With r2SCAN, we obtain for IrInAg2O4 (space group P-31m) (temperature: 300, grain: 50) a lattice contribution to the thermal conductivity at room temperature, maximized over direction (Boltzmann equation, r2SCAN functional) of 19.43 W/mK, a directionally averaged lattice thermal conductivity κl at room temperature for a monoisotopic composition (Peierls–Boltzmann equation, r2SCAN) of 17.98 W/mK, a four-phonon scattering rate of heat-carrying phonons normalized to their total rate at room temperature (Boltzmann equation, r2SCAN functional) of 15.1 %, a mean free path above which phonons carry half of the heat at room temperature (Boltzmann transport, r²SCAN) of 78.5 nm, an aa component of the lattice thermal conductivity tensor at room temperature (BTE with r2SCAN force constants) of 19.43 W/mK and a component of the lattice thermal conductivity tensor along b at room temperature (DFT-r2SCAN, BTE) of 19.43 W/mK.
Experiment gives As2Te3 (C2/m) a thermal conductivity of 0.025 W/(cm K), or 2.5 W/(m K) (300 K, lattice part). With r2SCAN+rVV10, we obtain for monoclinic As2Te3 (temperature: 300) a lattice contribution to the thermal conductivity at room temperature, maximized over direction (Boltzmann equation, r2SCAN functional) of 2.23 W/mK, a directionally averaged lattice thermal conductivity κl at room temperature for a monoisotopic composition (Peierls–Boltzmann equation, r2SCAN) of 1.26 W/mK, a four-phonon scattering rate of heat-carrying phonons normalized to their total rate at room temperature (Boltzmann equation, r2SCAN functional) of 10.1 %, a mean free path above which phonons carry half of the heat at room temperature (Boltzmann transport, r²SCAN) of 10.1 nm, an aa component of the lattice thermal conductivity tensor at room temperature (BTE with r2SCAN force constants) of 0.59 W/mK and a component of the lattice thermal conductivity tensor along b at room temperature (DFT-r2SCAN, BTE) of 2.23 W/mK.
Calculations on CaB2O4 (space group Pbcn) (temperature: 300) with r2SCAN yield a lattice contribution to the thermal conductivity at room temperature, maximized over direction (Boltzmann equation, r2SCAN functional) of 8.22 W/mK, a directionally averaged lattice thermal conductivity κl at room temperature for a monoisotopic composition (Peierls–Boltzmann equation, r2SCAN) of 4.56 W/mK, a four-phonon scattering rate of heat-carrying phonons normalized to their total rate at room temperature (Boltzmann equation, r2SCAN functional) of 19.1 %, a mean free path above which phonons carry half of the heat at room temperature (Boltzmann transport, r²SCAN) of 5.1 nm, an aa component of the lattice thermal conductivity tensor at room temperature (BTE with r2SCAN force constants) of 2.53 W/mK and a component of the lattice thermal conductivity tensor along b at room temperature (DFT-r2SCAN, BTE) of 8.22 W/mK.
Calculations on ordered Ge0.5Si0.5O2 (space group Cmmm) (temperature: 300, grain: 20) with r2SCAN yield a lattice contribution to the thermal conductivity at room temperature, maximized over direction (Boltzmann equation, r2SCAN functional) of 67.64 W/mK, a directionally averaged lattice thermal conductivity κl at room temperature for a monoisotopic composition (Peierls–Boltzmann equation, r2SCAN) of 54.84 W/mK, a four-phonon scattering rate of heat-carrying phonons normalized to their total rate at room temperature (Boltzmann equation, r2SCAN functional) of 2.4 %, a mean free path above which phonons carry half of the heat at room temperature (Boltzmann transport, r²SCAN) of 63.7 nm, an aa component of the lattice thermal conductivity tensor at room temperature (BTE with r2SCAN force constants) of 40.58 W/mK and a component of the lattice thermal conductivity tensor along b at room temperature (DFT-r2SCAN, BTE) of 49.02 W/mK.
With r2SCAN+rVV10, we obtain for In11YN12 (space group Pmc21) a lattice contribution to the thermal conductivity at room temperature, maximized over direction (Boltzmann equation, r2SCAN functional) of 61.84 W/mK.
With r2SCAN+rVV10, we obtain for Cs2Cd3Te4 (space group Ibam) (temperature: 300) a lattice contribution to the thermal conductivity at room temperature, maximized over direction (Boltzmann equation, r2SCAN functional) of 0.58 W/mK, a directionally averaged lattice thermal conductivity κl at room temperature for a monoisotopic composition (Peierls–Boltzmann equation, r2SCAN) of 0.53 W/mK, a four-phonon scattering rate of heat-carrying phonons normalized to their total rate at room temperature (Boltzmann equation, r2SCAN functional) of 14.7 %, a mean free path above which phonons carry half of the heat at room temperature (Boltzmann transport, r²SCAN) of 12.0 nm, an aa component of the lattice thermal conductivity tensor at room temperature (BTE with r2SCAN force constants) of 0.56 W/mK and a component of the lattice thermal conductivity tensor along b at room temperature (DFT-r2SCAN, BTE) of 0.58 W/mK.
Calculations on Mg2SnS4 (space group P2/m) (temperature: 300) with r2SCAN+rVV10 yield a lattice contribution to the thermal conductivity at room temperature, maximized over direction (Boltzmann equation, r2SCAN functional) of 4.15 W/mK, a directionally averaged lattice thermal conductivity κl at room temperature for a monoisotopic composition (Peierls–Boltzmann equation, r2SCAN) of 2.58 W/mK, a four-phonon scattering rate of heat-carrying phonons normalized to their total rate at room temperature (Boltzmann equation, r2SCAN functional) of 5.8 %, a mean free path above which phonons carry half of the heat at room temperature (Boltzmann transport, r²SCAN) of 15.9 nm, an aa component of the lattice thermal conductivity tensor at room temperature (BTE with r2SCAN force constants) of 1.58 W/mK and a component of the lattice thermal conductivity tensor along b at room temperature (DFT-r2SCAN, BTE) of 4.15 W/mK.
With r2SCAN, we obtain for Sn5Ba3KSbO16 (space group P21/m) (temperature: 300) a lattice contribution to the thermal conductivity at room temperature, maximized over direction (Boltzmann equation, r2SCAN functional) of 5.10 W/mK, a directionally averaged lattice thermal conductivity κl at room temperature for a monoisotopic composition (Peierls–Boltzmann equation, r2SCAN) of 3.54 W/mK, a four-phonon scattering rate of heat-carrying phonons normalized to their total rate at room temperature (Boltzmann equation, r2SCAN functional) of 4.7 %, a mean free path above which phonons carry half of the heat at room temperature (Boltzmann transport, r²SCAN) of 36.8 nm, an aa component of the lattice thermal conductivity tensor at room temperature (BTE with r2SCAN force constants) of 1.93 W/mK and a component of the lattice thermal conductivity tensor along b at room temperature (DFT-r2SCAN, BTE) of 3.82 W/mK.
With r2SCAN, we obtain for CuLuO2 (space group R-3m) (temperature: 300) a lattice contribution to the thermal conductivity at room temperature, maximized over direction (Boltzmann equation, r2SCAN functional) of 22.08 W/mK, a directionally averaged lattice thermal conductivity κl at room temperature for a monoisotopic composition (Peierls–Boltzmann equation, r2SCAN) of 20.53 W/mK, a four-phonon scattering rate of heat-carrying phonons normalized to their total rate at room temperature (Boltzmann equation, r2SCAN functional) of 14.3 %, a mean free path above which phonons carry half of the heat at room temperature (Boltzmann transport, r²SCAN) of 173.6 nm, an aa component of the lattice thermal conductivity tensor at room temperature (BTE with r2SCAN force constants) of 19.47 W/mK and a component of the lattice thermal conductivity tensor along b at room temperature (DFT-r2SCAN, BTE) of 19.47 W/mK.
With r2SCAN+rVV10, we obtain for SrCsAsSe4 (space group P212121) (temperature: 300) a lattice contribution to the thermal conductivity at room temperature, maximized over direction (Boltzmann equation, r2SCAN functional) of 0.51 W/mK, a directionally averaged lattice thermal conductivity κl at room temperature for a monoisotopic composition (Peierls–Boltzmann equation, r2SCAN) of 0.38 W/mK, a four-phonon scattering rate of heat-carrying phonons normalized to their total rate at room temperature (Boltzmann equation, r2SCAN functional) of 14.9 %, a mean free path above which phonons carry half of the heat at room temperature (Boltzmann transport, r²SCAN) of 8.9 nm, an aa component of the lattice thermal conductivity tensor at room temperature (BTE with r2SCAN force constants) of 0.25 W/mK and a component of the lattice thermal conductivity tensor along b at room temperature (DFT-r2SCAN, BTE) of 0.51 W/mK.
With r2SCAN, we obtain for AlAsO4 (space group Cmmm) (temperature: 300) a lattice contribution to the thermal conductivity at room temperature, maximized over direction (Boltzmann equation, r2SCAN functional) of 69.25 W/mK, a directionally averaged lattice thermal conductivity κl at room temperature for a monoisotopic composition (Peierls–Boltzmann equation, r2SCAN) of 49.05 W/mK, a four-phonon scattering rate of heat-carrying phonons normalized to their total rate at room temperature (Boltzmann equation, r2SCAN functional) of 3.4 %, a mean free path above which phonons carry half of the heat at room temperature (Boltzmann transport, r²SCAN) of 67.3 nm, an aa component of the lattice thermal conductivity tensor at room temperature (BTE with r2SCAN force constants) of 25.66 W/mK and a component of the lattice thermal conductivity tensor along b at room temperature (DFT-r2SCAN, BTE) of 51.95 W/mK.
Calculations on AlSbO4 (space group P21/c) with r2SCAN yield a lattice contribution to the thermal conductivity at room temperature, maximized over direction (Boltzmann equation, r2SCAN functional) of 31.87 W/mK and a ratio of lattice thermal conductivity to coefficient of linear thermal expansion at room temperature (r2SCAN) of 4.77 MW/m.
With r2SCAN, we obtain for IrRhNdLaO6 (space group P21) a lattice contribution to the thermal conductivity at room temperature, maximized over direction (Boltzmann equation, r2SCAN functional) of 6.38 W/mK.
With r2SCAN, we obtain for Zn4Hg3Se7 (space group P63) (temperature: 300) a lattice contribution to the thermal conductivity at room temperature, maximized over direction (Boltzmann equation, r2SCAN functional) of 1.02 W/mK, a directionally averaged lattice thermal conductivity κl at room temperature for a monoisotopic composition (Peierls–Boltzmann equation, r2SCAN) of 0.81 W/mK, a four-phonon scattering rate of heat-carrying phonons normalized to their total rate at room temperature (Boltzmann equation, r2SCAN functional) of 27.9 %, a mean free path above which phonons carry half of the heat at room temperature (Boltzmann transport, r²SCAN) of 42.6 nm, an aa component of the lattice thermal conductivity tensor at room temperature (BTE with r2SCAN force constants) of 0.69 W/mK and a component of the lattice thermal conductivity tensor along b at room temperature (DFT-r2SCAN, BTE) of 0.69 W/mK.
With r2SCAN, we obtain for scheelite-type HfGeO4 (temperature: 300) a lattice contribution to the thermal conductivity at room temperature, maximized over direction (Boltzmann equation, r2SCAN functional) of 13.76 W/mK, a directionally averaged lattice thermal conductivity κl at room temperature for a monoisotopic composition (Peierls–Boltzmann equation, r2SCAN) of 12.51 W/mK, a four-phonon scattering rate of heat-carrying phonons normalized to their total rate at room temperature (Boltzmann equation, r2SCAN functional) of 2.1 %, a mean free path above which phonons carry half of the heat at room temperature (Boltzmann transport, r²SCAN) of 57.5 nm, an aa component of the lattice thermal conductivity tensor at room temperature (BTE with r2SCAN force constants) of 13.76 W/mK and a component of the lattice thermal conductivity tensor along b at room temperature (DFT-r2SCAN, BTE) of 13.76 W/mK.
With r2SCAN+rVV10, we obtain for CrGeS3 (space group R-3) (temperature: 300) (remark: without scattering by spins) a lattice contribution to the thermal conductivity at room temperature, maximized over direction (Boltzmann equation, r2SCAN functional) of 29.09 W/mK, a directionally averaged lattice thermal conductivity κl at room temperature for a monoisotopic composition (Peierls–Boltzmann equation, r2SCAN) of 21.22 W/mK, an aa component of the lattice thermal conductivity tensor at room temperature (BTE with r2SCAN force constants) of 29.09 W/mK, a component of the lattice thermal conductivity tensor along b at room temperature (DFT-r2SCAN, BTE) of 29.09 W/mK and a c-axis lattice thermal conductivity at room temperature from the Boltzmann transport equation with r2SCAN of 3.13 W/mK.
With r2SCAN+rVV10, we obtain for Ga2CdSiN4 (space group Pmn21) (temperature: 300) a lattice contribution to the thermal conductivity at room temperature, maximized over direction (Boltzmann equation, r2SCAN functional) of 43.50 W/mK, a directionally averaged lattice thermal conductivity κl at room temperature for a monoisotopic composition (Peierls–Boltzmann equation, r2SCAN) of 41.36 W/mK, a four-phonon scattering rate of heat-carrying phonons normalized to their total rate at room temperature (Boltzmann equation, r2SCAN functional) of 3.5 %, a mean free path above which phonons carry half of the heat at room temperature (Boltzmann transport, r²SCAN) of 598.2 nm, an aa component of the lattice thermal conductivity tensor at room temperature (BTE with r2SCAN force constants) of 40.71 W/mK and a component of the lattice thermal conductivity tensor along b at room temperature (DFT-r2SCAN, BTE) of 34.40 W/mK.
Calculations on SnGeTe2 (space group R3m) with r2SCAN+rVV10 yield a lattice contribution to the thermal conductivity at room temperature, maximized over direction (Boltzmann equation, r2SCAN functional) of 1.72 W/mK.
Calculations on TaAuLi2Te4 (space group Pma2) with r2SCAN yield a lattice contribution to the thermal conductivity at room temperature, maximized over direction (Boltzmann equation, r2SCAN functional) of 1.13 W/mK.
With r2SCAN, we obtain for delafossite GaCuO2 (temperature: 300) a lattice contribution to the thermal conductivity at room temperature, maximized over direction (Boltzmann equation, r2SCAN functional) of 41.99 W/mK, a directionally averaged lattice thermal conductivity κl at room temperature for a monoisotopic composition (Peierls–Boltzmann equation, r2SCAN) of 30.07 W/mK, a four-phonon scattering rate of heat-carrying phonons normalized to their total rate at room temperature (Boltzmann equation, r2SCAN functional) of 15.2 %, a mean free path above which phonons carry half of the heat at room temperature (Boltzmann transport, r²SCAN) of 122.4 nm, an aa component of the lattice thermal conductivity tensor at room temperature (BTE with r2SCAN force constants) of 23.28 W/mK and a component of the lattice thermal conductivity tensor along b at room temperature (DFT-r2SCAN, BTE) of 23.28 W/mK.
Calculations on SnBeAsP (space group Cc) with r2SCAN yield a lattice contribution to the thermal conductivity at room temperature, maximized over direction (Boltzmann equation, r2SCAN functional) of 29.37 W/mK.
Calculations on BiCs2Sb (space group P21/c) (temperature: 300) with r2SCAN+rVV10 yield a lattice contribution to the thermal conductivity at room temperature, maximized over direction (Boltzmann equation, r2SCAN functional) of 0.50 W/mK, a directionally averaged lattice thermal conductivity κl at room temperature for a monoisotopic composition (Peierls–Boltzmann equation, r2SCAN) of 0.39 W/mK, a four-phonon scattering rate of heat-carrying phonons normalized to their total rate at room temperature (Boltzmann equation, r2SCAN functional) of 10.0 %, a mean free path above which phonons carry half of the heat at room temperature (Boltzmann transport, r²SCAN) of 11.9 nm, an aa component of the lattice thermal conductivity tensor at room temperature (BTE with r2SCAN force constants) of 0.34 W/mK and a component of the lattice thermal conductivity tensor along b at room temperature (DFT-r2SCAN, BTE) of 0.50 W/mK.
With r2SCAN, we obtain for Ta2BeSiO8 (space group I-4m2) (temperature: 300) a lattice contribution to the thermal conductivity at room temperature, maximized over direction (Boltzmann equation, r2SCAN functional) of 15.03 W/mK, a directionally averaged lattice thermal conductivity κl at room temperature for a monoisotopic composition (Peierls–Boltzmann equation, r2SCAN) of 14.22 W/mK, a four-phonon scattering rate of heat-carrying phonons normalized to their total rate at room temperature (Boltzmann equation, r2SCAN functional) of 3.9 %, a mean free path above which phonons carry half of the heat at room temperature (Boltzmann transport, r²SCAN) of 60.7 nm, an aa component of the lattice thermal conductivity tensor at room temperature (BTE with r2SCAN force constants) of 15.03 W/mK and a component of the lattice thermal conductivity tensor along b at room temperature (DFT-r2SCAN, BTE) of 15.03 W/mK.
Calculations on Be2SiO4 (space group R-3) (temperature: 300) with r2SCAN yield a lattice contribution to the thermal conductivity at room temperature, maximized over direction (Boltzmann equation, r2SCAN functional) of 81.01 W/mK, a directionally averaged lattice thermal conductivity κl at room temperature for a monoisotopic composition (Peierls–Boltzmann equation, r2SCAN) of 61.08 W/mK, a four-phonon scattering rate of heat-carrying phonons normalized to their total rate at room temperature (Boltzmann equation, r2SCAN functional) of 2.6 %, a mean free path above which phonons carry half of the heat at room temperature (Boltzmann transport, r²SCAN) of 167.1 nm, an aa component of the lattice thermal conductivity tensor at room temperature (BTE with r2SCAN force constants) of 50.35 W/mK and a component of the lattice thermal conductivity tensor along b at room temperature (DFT-r2SCAN, BTE) of 50.35 W/mK.
Calculations on Ca2SmTaO6 (space group P21) (temperature: 300) with r2SCAN yield a lattice contribution to the thermal conductivity at room temperature, maximized over direction (Boltzmann equation, r2SCAN functional) of 2.03 W/mK, a directionally averaged lattice thermal conductivity κl at room temperature for a monoisotopic composition (Peierls–Boltzmann equation, r2SCAN) of 1.90 W/mK, a four-phonon scattering rate of heat-carrying phonons normalized to their total rate at room temperature (Boltzmann equation, r2SCAN functional) of 19.1 %, a mean free path above which phonons carry half of the heat at room temperature (Boltzmann transport, r²SCAN) of 24.5 nm, an aa component of the lattice thermal conductivity tensor at room temperature (BTE with r2SCAN force constants) of 1.85 W/mK and a component of the lattice thermal conductivity tensor along b at room temperature (DFT-r2SCAN, BTE) of 2.03 W/mK.
Calculations on Mg2CaH6 (space group P-31m) (temperature: 300) with r2SCAN yield a lattice contribution to the thermal conductivity at room temperature, maximized over direction (Boltzmann equation, r2SCAN functional) of 8.72 W/mK, a directionally averaged lattice thermal conductivity κl at room temperature for a monoisotopic composition (Peierls–Boltzmann equation, r2SCAN) of 8.92 W/mK, a four-phonon scattering rate of heat-carrying phonons normalized to their total rate at room temperature (Boltzmann equation, r2SCAN functional) of 4.1 %, a mean free path above which phonons carry half of the heat at room temperature (Boltzmann transport, r²SCAN) of 18.6 nm, an aa component of the lattice thermal conductivity tensor at room temperature (BTE with r2SCAN force constants) of 8.72 W/mK and a component of the lattice thermal conductivity tensor along b at room temperature (DFT-r2SCAN, BTE) of 8.72 W/mK.
Calculations on MgGaAlO4 (space group Imma) (temperature: 300) with r2SCAN yield a lattice contribution to the thermal conductivity at room temperature, maximized over direction (Boltzmann equation, r2SCAN functional) of 41.66 W/mK, a directionally averaged lattice thermal conductivity κl at room temperature for a monoisotopic composition (Peierls–Boltzmann equation, r2SCAN) of 41.16 W/mK, a four-phonon scattering rate of heat-carrying phonons normalized to their total rate at room temperature (Boltzmann equation, r2SCAN functional) of 2.3 %, a mean free path above which phonons carry half of the heat at room temperature (Boltzmann transport, r²SCAN) of 123.5 nm, an aa component of the lattice thermal conductivity tensor at room temperature (BTE with r2SCAN force constants) of 38.26 W/mK and a component of the lattice thermal conductivity tensor along b at room temperature (DFT-r2SCAN, BTE) of 40.93 W/mK.
With r2SCAN, we obtain for Ga2ZnGeN4 (space group Pmn21) (temperature: 300, grain: 20) a lattice contribution to the thermal conductivity at room temperature, maximized over direction (Boltzmann equation, r2SCAN functional) of 95.43 W/mK, a directionally averaged lattice thermal conductivity κl at room temperature for a monoisotopic composition (Peierls–Boltzmann equation, r2SCAN) of 99.88 W/mK, a four-phonon scattering rate of heat-carrying phonons normalized to their total rate at room temperature (Boltzmann equation, r2SCAN functional) of 3.5 %, a mean free path above which phonons carry half of the heat at room temperature (Boltzmann transport, r²SCAN) of 576.9 nm, an aa component of the lattice thermal conductivity tensor at room temperature (BTE with r2SCAN force constants) of 89.43 W/mK and a component of the lattice thermal conductivity tensor along b at room temperature (DFT-r2SCAN, BTE) of 89.28 W/mK.
Calculations on AlHg2AgTe4 (space group Pc) (temperature: 300) with r2SCAN+rVV10 yield a lattice contribution to the thermal conductivity at room temperature, maximized over direction (Boltzmann equation, r2SCAN functional) of 0.42 W/mK, a directionally averaged lattice thermal conductivity κl at room temperature for a monoisotopic composition (Peierls–Boltzmann equation, r2SCAN) of 0.38 W/mK, a four-phonon scattering rate of heat-carrying phonons normalized to their total rate at room temperature (Boltzmann equation, r2SCAN functional) of 34.5 %, a mean free path above which phonons carry half of the heat at room temperature (Boltzmann transport, r²SCAN) of 17.2 nm, an aa component of the lattice thermal conductivity tensor at room temperature (BTE with r2SCAN force constants) of 0.41 W/mK and a component of the lattice thermal conductivity tensor along b at room temperature (DFT-r2SCAN, BTE) of 0.32 W/mK.
With r2SCAN+rVV10, we obtain for SnZnN2 (space group P-4m2) (temperature: 300) a lattice contribution to the thermal conductivity at room temperature, maximized over direction (Boltzmann equation, r2SCAN functional) of 70.53 W/mK, a directionally averaged lattice thermal conductivity κl at room temperature for a monoisotopic composition (Peierls–Boltzmann equation, r2SCAN) of 80.05 W/mK, a four-phonon scattering rate of heat-carrying phonons normalized to their total rate at room temperature (Boltzmann equation, r2SCAN functional) of 5.7 %, a mean free path above which phonons carry half of the heat at room temperature (Boltzmann transport, r²SCAN) of 169.8 nm, an aa component of the lattice thermal conductivity tensor at room temperature (BTE with r2SCAN force constants) of 70.53 W/mK and a component of the lattice thermal conductivity tensor along b at room temperature (DFT-r2SCAN, BTE) of 70.53 W/mK.
In experiments on GeO2 (P42/mnm), the thermal conductivity is 52.9 W/(m K) (film, 1100 nm, along c, 300 K, time-domain thermoreflectance). With r2SCAN, we obtain for GeO2 (space group P-31m) (temperature: 300) a lattice contribution to the thermal conductivity at room temperature, maximized over direction (Boltzmann equation, r2SCAN functional) of 25.06 W/mK, a directionally averaged lattice thermal conductivity κl at room temperature for a monoisotopic composition (Peierls–Boltzmann equation, r2SCAN) of 22.96 W/mK, a four-phonon scattering rate of heat-carrying phonons normalized to their total rate at room temperature (Boltzmann equation, r2SCAN functional) of 2.1 %, a mean free path above which phonons carry half of the heat at room temperature (Boltzmann transport, r²SCAN) of 61.1 nm, an aa component of the lattice thermal conductivity tensor at room temperature (BTE with r2SCAN force constants) of 20.78 W/mK and a component of the lattice thermal conductivity tensor along b at room temperature (DFT-r2SCAN, BTE) of 20.78 W/mK.
Calculations on GaSi4As (space group Imm2) (temperature: 300) with r2SCAN yield a lattice contribution to the thermal conductivity at room temperature, maximized over direction (Boltzmann equation, r2SCAN functional) of 59.20 W/mK, a directionally averaged lattice thermal conductivity κl at room temperature for a monoisotopic composition (Peierls–Boltzmann equation, r2SCAN) of 47.62 W/mK, a four-phonon scattering rate of heat-carrying phonons normalized to their total rate at room temperature (Boltzmann equation, r2SCAN functional) of 6.2 %, a mean free path above which phonons carry half of the heat at room temperature (Boltzmann transport, r²SCAN) of 379.8 nm, an aa component of the lattice thermal conductivity tensor at room temperature (BTE with r2SCAN force constants) of 59.20 W/mK and a component of the lattice thermal conductivity tensor along b at room temperature (DFT-r2SCAN, BTE) of 40.96 W/mK.